First-principles data

| Compound | Symmetry | Case | Method | Mean atomic volume [Å³ per atom] | expt. |
|---|---|---|---|---|---|
| MnFe2Si | P4/mmm | - | WC | 11.1 | MnFe2Si (Fm-3m): volume = 10.92 Å³/atom (diffraction) |
| Li2Au2Ni | P4/mmm | 1 + 1 superlattice | SevenNet-l3i5 (machine-learned potential) | 14.5 | - |
| Cu3Ag3Sn2 | Pmm2 | 1 + 1 superlattice | r2SCAN meta-GGA | 16.6 | - |
| V3Mo3RhGa | R-3 | 2 + 2 superlattice | r2SCAN meta-GGA | 14.3 | - |
| Pb5SnSe6 | P4/mmm | - | DFT-LDA | 26.8 | - |
| Pd2AgAl | P4/mmm | - | r²SCAN+D3(BJ)-ATM | 14.9 | - |
| YLuGe2 | Pmma | 1 + 1 superlattice | r²SCAN+SOC | 21.8 | - |
| Mg2Ag2AsP | P4mm | 3 + 3 superlattice | r2SCAN meta-GGA | 18.3 | - |
| ZnSiSbAs | C2 | 3/3 superlattice | HSE06 hybrid DFT | 24.5 | - |
| TiNiPt2AlGa | Pmm2 | 2 + 2 superlattice | r2SCAN meta-GGA | 14.2 | - |
| Cu3AsS4 | P-43m | - | r2SCAN meta-GGA | 18.1 | Cu3AsS4 (Pmn21): volume = 18.27 Å³/atom (diffraction) |
| tin monoxide | Pbcm | - | rev-vdW-DF2 | 18.2 | SnO (P4/nmm): volume = 17.48 Å³/atom (diffraction) |